Simulation summary

* Rb2KInI2Br2 [P2/m]: PBEsol bulk modulus 14 GPa
* Ba7SrSi16 [Pm]: LDA computed band gap 0.72 eV
* SrCuCl4 [I4/mcm]: PBEsol (remark: not the ground state) formation energy -1.52 eV/atom
* CuIn [P6/mmm]: PBEsol (remark: without LO-TO splitting) highest zone-center phonon frequency 219 cm-1
* KAg2PO3S [Cm]: PBEsol (remark: doubtful) hole mass (harmonic mean over directions) 1.566 m_e
* Sc4Se3O4 [Amm2]: PBEsol lowest optical phonon at the zone centre (negative if imaginary) 30.70 cm⁻¹
* Y2ScZrP4 [P2/m]: PBEsol volume 19.8 Å³/atom
* NiBi2 [C2/m], at 1 GPa: r²SCAN lattice constant a 12.89 Å, lattice constant b 4.043 Å, lattice constant c 5.522 Å, density 11.18 g/cm³, mean distance to the nearest neighbour 2.678 Å, shortest distance from Bi to its first shell of neighbours 2.713 Å
* Cs3Au2Cl2Br3 [I4/mmm]: r²SCAN+D4 volume 36.6 Å³/atom
* SrCu2Al9 [P6/mmm]: PBEsol bulk modulus 74 GPa
* Al4PAs3 [P-4m2]: GFN1-xTB (tight binding) shear modulus (Hill average) 30.17 GPa, Young's modulus (Hill average) 78.96 GPa, elastic constant C11 116.8 GPa, elastic constant C12 33.57 GPa, elastic constant C13 55.98 GPa, elastic constant C33 94.79 GPa
* NbWPd2 [Pmmm]: PBEsol formation energy -0.14 eV/atom
* BaPdSi3 [I4mm]: optB88-vdW density of states within about 0.2 eV of the Fermi level 0.401 states/eV per atom
* Ti3Ga [Pm-3n]: SG4 volume 15.7 Å³/atom; vs measured: Ti3Ga (P63/mmc): volume 16.54 Å³/atom (diffraction)
* CsK2OCl [P4/mbm], on the lattice of RbK2OCl: DSH computed band gap 3.87 eV
* La2TiNbGe2 [P-4m2], +1% biaxial strain in the (001) plane: r²SCAN volume 23.9 Å³/atom
* K2ZnO2 [I4/mmm]: PET-OMat-S (machine-learned potential) elastic constant C11 36.69 GPa, elastic constant C12 18.05 GPa, elastic constant C13 19.25 GPa, elastic constant C33 79.49 GPa, elastic constant C44 -2.50 GPa
* InGaAlP3 [P3m1]: GFN1-xTB (tight binding) volume 23.2 Å³/atom
* Ag2O3 [Fdd2], -3% biaxial strain in the (100) plane: r²SCAN0 volume 11.8 Å³/atom; vs measured: unstrained Ag2O3 (Fdd2): volume 12.36 Å³/atom (diffraction)
* Sn2PtS4Se2 [C2/m], -0.5% biaxial strain in the (100) plane: evGW@r²SCAN computed band gap 1.56 eV
* SrMg2Bi2 [P-3m1]: PET-OMAD-S (machine-learned potential) elastic constant C44 24.75 GPa, Poisson's ratio (Hill average) 0.255, longitudinal speed of sound in a polycrystal 3.374 km/s, transverse speed of sound in a polycrystal 1.936 km/s, elastic Debye temperature 203.2 K
* Ag2CuGeS4 [I-4]: SevenNet-l3i5 (machine-learned potential) volume 21.5 Å³/atom
* Ti2WIn [P4/mmm]: PBEsol lowest optical phonon at the zone centre (negative if imaginary) 122.9 cm⁻¹
* ScZrCo4 [F-43m]: PET-OMat-S (machine-learned potential) bulk modulus 136 GPa